B1 GaAs, on the lattice of GaP
functional: HSEsol+SOC
DOS within ~0.2 eV of E_F: 0.390 states/eV per atom
avg. Fermi velocity v_F: 10.78 10⁵ m/s

CaHF in P-43m
functional: WC
remark: doubtful: it includes the strain energy of another functional's geometry
relative energy vs. F-43m ordering: -6.628 meV atom⁻¹

AgNCO in P2_1/m
functional: rVV10
volume: 15.0 A^3/atom
experimental value: volume = 14.89 Å³/atom (diffraction)

ScCsH2P2O8 in P2_1/c, +4.5% uniaxial strain along [100]
functional: r2SCAN+D3(BJ)
lowest ω_opt(Γ) (< 0 if imaginary): 37.14 cm^-1
relative permittivity ε_r (electronic contribution, averaged over directions): 2.730
directionally averaged long-wavelength refractive index: 1.652

ZrSe2O6 in P-3m1, +3% biaxial strain in the (0001) plane, other dimensions held
functional: r2SCAN+D3(BJ)
remark: doubtful
effective mass of electrons: 0.85 m_0

Ni5RuSi6 in Pmm2
functional: DFT-PBEsol
DOS within ~0.4 eV of E_F: 0.274 states/eV per atom
Hill shear modulus: 92.90 GPa
Young's modulus (Voigt–Reuss–Hill average): 241.5 GPa
polycrystalline Poisson's ratio ν (Hill average): 0.300
polycrystalline P-wave velocity: 6.956 km s⁻¹
transverse elastic wave velocity in the polycrystal: 3.720 km s⁻¹

GaYCl6 in Fm-3m
functional: AM05
polycrystalline Poisson's ratio ν (Hill average): 0.289
polycrystalline P-wave velocity: 5.314 km s⁻¹
transverse elastic wave velocity in the polycrystal: 2.894 km s⁻¹
elastic Debye temperature θ_D: 305.6 K

Y2BiSbO6 in R3
functional: DFT-r2SCAN
remark: doubtful
c lattice constant: 15.69 Å
mean nearest-neighbour distance: 2.089 Å

TlSc3 in Pm-3m
functional: vdW-DF-cx
lowest ω_opt(Γ) (< 0 if imaginary): 121.0 cm^-1

Mg2GeO4 in P-3m1
functional: SCAN
calculated energy gap: 4.04 eV
experimental value: Mg2GeO4 (spinel, Fd-3m): optical gap = 5.1 eV (film, spectroscopic ellipsometry)

C18H10Cl2As2O4 in P2_1/c
functional: HSE06+D3(BJ)
volume: 11.3 A^3/atom

cubic perovskite NiKF3, -0.75% biaxial strain in the (001) plane
functional: DFT-r2SCAN
volume: 12.6 A^3/atom

CuZnSi2O6 in P3m1
functional: PBEsol+SOC
DOS within ~0.2 eV of E_F: 0.169 states/eV per atom
maximum spin magnetic moment on a single atom: 0.617 Bohr magnetons
maximum absolute local orbital moment: 0.079 Bohr magnetons

Ti3Rh6SnPb2 in Immm, on the lattice of Ti3Rh6SnGe2
functional: DFT-HSE06
DOS within ~0.4 eV of E_F: 0.241 states/eV per atom

GaCoKF6 in P312
functional: BEEF-vdW
net magnetic moment μ: 0.33 μB per atom

C16H24Cl2N2O4 in P-1, +2% biaxial strain in the (001) plane
functional: PET-OMAD-S+D3(BJ) (machine-learned potential)
volume: 8.5 A^3/atom
experimental value: unstrained C16H24Cl2N2O4 (P-1): volume = 8.71 Å³/atom (100 K, diffraction)

Cu3Au3P2S8 in P1, on the lattice of Ag3Cu3P2S8
functional: DFT-PBEsol
effective mass of electrons: 0.32 m_0

NiSi in Pmmn, +2.4% shear strain between [100] and [001]
functional: DFT-HSE06
DOS within ~0.2 eV of E_F: 0.187 states/eV per atom
avg. Fermi velocity v_F: 8.366 10⁵ m/s

Cu2EuSi2 in I4/mmm
functional: PBEsol+SOC
calculated energy gap: 0.00 eV

RbCl2 in I4/mmm
functional: DFT-HSE06
a-axis lattice constant: 4.628 Å
c lattice constant: 21.69 Å
volumetric mass density: 2.236 g/cm³
mean nearest-neighbour distance: 2.745 Å
shortest Cl–X distance (X in the first shell): 2.049 Å
longest Cl–X distance (X = first-shell neighbor): 2.897 Å

Ta2CoB2 in Immm
functional: PET-OMat-S (machine-learned potential)
lowest ω_opt(Γ) (< 0 if imaginary): 160.8 cm^-1

zinc-blende AlN, at 9 GPa
functional: DFT-HSE06
a-axis lattice constant: 4.308 Å
volumetric mass density: 3.405 g/cm³
mean nearest-neighbour distance: 1.865 Å
shortest Al–X distance (X in the first shell): 1.865 Å
longest Al–X distance (X = first-shell neighbor): 1.865 Å
(V − V_0)/V_0: -3.834 %
experimental value: AlN (hexagonal, P63mc) at ambient pressure: density = 3.25 g/cm³ (293 K); AlN (zincblende, F-43m) at ambient pressure: a = 4.38 Å

ZnPt4Mn in P4/mmm
functional: DFT (LDA)
remark: not the ground state
net magnetic moment μ: 0.60 μB per atom

HgInPS in R3m
functional: DFT-HSE06
remark: doubtful: it includes the strain energy of another functional's geometry
formation energy: -0.31 eV atom⁻¹

RhIrMn3Se8 in Cm, at 4 GPa
functional: PBEsol+DMFT
remark: not the ground state
largest long-lived d-shell local moment in the paramagnetic state: 3.578 Bohr magnetons
maximum equal-time d-shell moment: 3.741 Bohr magnetons

CoMnS2 in P-4m2
functional: rev-vdW-DF2
R(589 nm): 50.44 %
refractive index at a wavelength of 589 nm: 3.172
extinction coefficient at 589 nm: 2.863
refractive index at a wavelength of 193 nm: 1.773
extinction coefficient at 193 nm: 1.788

MoTi2Si2 in P4/mbm
functional: PET-OMat-S (machine-learned potential)
remark: without LO-TO splitting
ω_max(Γ): 472 cm^-1

Sc2Te2S in R-3m
functional: HSE06+D3
volume: 26.2 A^3/atom

Co3Mn in P6_3/mmc, +1% biaxial strain in the (0001) plane
functional: MEAM (force field)
volume: 11.3 A^3/atom

CdMgCa4P2As2 in Cm, +1% biaxial strain in the (001) plane, other dimensions held
functional: DFT-PBEsol
hole effective mass (harmonic mean over directions): 1.041 m_0
total energy per atom referenced to zero strain: 1.807 meV atom⁻¹
⟨σ_∥⟩ (tension positive): 1.307 GPa

InHgCsF6 in P312
functional: PET-MAD-S 1.6 (machine-learned potential)
remark: without LO-TO splitting
ω_max(Γ): 468 cm^-1

AsCl3 in R-3, at 4 GPa
functional: r2SCAN+D3(BJ)
volume: 23.2 A^3/atom